Computed values

Formula; Space group; Functional; Average volume per atom [Å^3/atom]; measured
trigonal MgBe2N2; P-3m1, #164; r2SCAN; 7.6; volume = 7.70 Å³/atom (diffraction)